Calculated properties

Formula & Space group & Functional & Remark & Result & expt. \\
\hline
BaPd$_{2}$In$_{9}$ & P6/mmm & DFT-r2SCAN & metallic, and in good metals electrons carry most of the heat & bulk over shear modulus 9.14; longitudinal sound speed 2.86 km/s; transverse sound speed 0.88 km/s; mean sound speed 1.01 km/s; Debye temperature 102 K; minimum lattice thermal conductivity 0.30 W/(m K) & - \\
La$_{3}$CSb & Cmcm & r2SCAN+rVV10 & - & mean Bader basin volume (La) 26.0 Å³; mean Bader basin volume (C) 20.5 Å³; mean Bader basin volume (Sb) 40.7 Å³ & - \\
C$_{10}$H$_{9}$CuN$_{2}$O$_{8}$ & P$\bar{1}$ & r2SCAN+rVV10 & - & field gradient Vzz (Cu) 10.2 ×10²¹ V/m²; field gradient's asymmetry (Cu) 0.96; quadrupole coupling size (Cu) 54.3 MHz; highest NQR line (Cu) 31.1 MHz & - \\
LaCu4Ga6 & P-6m2 & DFT-r2SCAN & - & colour CIELAB (L*) 87; colour CIELAB (a*) 1; colour CIELAB (b*) 2; colour CIELAB (C*) 2 & - \\
Hf2NiAs & P21/m & DFT-r2SCAN & - & mean Bader charge (Hf) 1.52 e; mean Bader charge (Ni) -1.47 e; mean Bader charge (As) -1.56 e & - \\
LaAg$_{4}$Zn$_{8}$ & I4/mmm & DFT-r2SCAN & - & formation energy -0.1 eV/atom & - \\
BaCa4Te5 & C2/m & r2SCAN+rVV10 & - & volume 34 Å³/atom & - \\
C$_{12}$H$_{14}$N$_{6}$Ni & P$\bar{1}$ & r2SCAN+rVV10 & - & volume 10 Å³/atom & volume = 10.25 Å³/atom (293 K, diffraction) \\
Ca$_{3}$Zn$_{8}$In & R3m & DFT-r2SCAN & metallic, and in good metals electrons carry most of the heat & bulk over shear modulus 2.92; longitudinal sound speed 3.83 km/s; transverse sound speed 1.86 km/s; mean sound speed 2.09 km/s; Debye temperature 233 K; minimum lattice thermal conductivity 0.59 W/(m K) & - \\
Ca2Cu3Zn2 & C2/m & DFT-r2SCAN & - & interband ε2 (0.5 eV) 70; interband ε2 (0.75 eV) 49; interband ε2 (1 eV) 35; interband ε2 (1.25 eV) 20; interband ε2 (1.5 eV) 11; interband ε2 (2 eV) 6.7 & - \\
CoFeTi$_{4}$S$_{8}$ & P$\bar{1}$ & DFT-HSE06 & - & theoretical least direct gap 0.61 eV & - \\
KLiPdF$_{6}$ & P312 & r2SCAN shifted to the HSE06 gap & - & refractive index at long wavelengths 1.57; electronic permittivity 2.45; refractive index at 589 nm 1.59; birefringence at long wavelengths 0.027; birefringence at 589 nm 0.031; Abbe number 31 & - \\